{"compound": "hexagonal CdTe", "expt.": "CdTe (wurtzite, P63mc): band gap = 1.53 eV (nanostructure, micro-photoluminescence)", "method": "HSE06@PBE", "calculated minimum direct energy gap [eV]": 1.289}
{"compound": "LiRuIn2", "space_group": "Fm-3m", "method": "PET-OMat-S (machine-learned potential)", "longitudinal sound speed in the polycrystalline material [km/s]": 4.156, "polycrystalline shear wave velocity [km/s]": 2.138, "Debye temperature from elastic constants [K]": 275.2}